orthorhombic AlMo [Cmmm, #65], with the lattice vectors of TaAl by GGA-PBE => density of states within about 0.2 eV of the Fermi energy 0.902 states/eV per atom, mean Fermi speed 5.254 10⁵ m/s
orthorhombic SiGe [Pmma, #51] by GFN1-xTB (tight binding) => cell volume per atom 23 Å^3/atom
Tl2SnPbI6 [P4/mmm], on the lattice of Cs2SnPbI6 by GW (G0W0@PBE) => calculated lowest direct bandgap 1.003 eV
cubic trizinc diphosphide [Pn-3m, #224] by MACE-MPA-0 (machine-learned potential) => cell volume per atom 19 Å^3/atom [experiment: Zn3P2 (P42/nmc): volume = 18.59 Å³/atom (diffraction)]
Cu2NiAl [Fm-3m], at 6 GPa by GGA-PBEsol => cell volume per atom 11 Å^3/atom
trigonal CdMgSSe [P3m1, #156], ε_[11-20] = +1.2%, uniaxial by GGA-PBEsol => a-axis length 4.167 Å, lattice parameter c 6.716 Å, crystallographic density Dx 4.037 g/cc, mean distance to the closest neighbouring atom 2.497 Å, shortest S–X distance (X in the first shell) 2.446 Å, distance from S to its farthest first-shell neighbor 2.546 Å
cubic barium metatitanate, (001) plane strained biaxially by -1.2% by rigid-ion Morse (force field) => E_strain 2.494 meV per atom, average in-plane stress (σxx + σyy)/2 (tensile > 0) -2.644 GPa
tetragonal Cu2CdMgO4 [P4mm, #99] by GGA-PBEsol => density of states within about 0.2 eV of the Fermi energy 0.272 states/eV per atom
tetragonal ZnBe3O4 [I-42m, #121], (001) plane strained biaxially by +0.5% by GGA-PBEsol => E_strain 0.284 meV per atom, average in-plane stress (σxx + σyy)/2 (tensile > 0) 1.325 GPa
trigonal GaBP2 [P3m1, #156] by GGA-PBEsol => lowest zone-centre optic mode frequency (negative when imaginary) 114.6 cm⁻¹
rhombohedral In3Gd3Sr11As12 [R3, #146] by PBE+U => cell volume per atom 29 Å^3/atom
Ni3Te2 [P21/m], +0.5% biaxial strain in the (001) plane by rSCAN => calculated bandgap energy 0.0 eV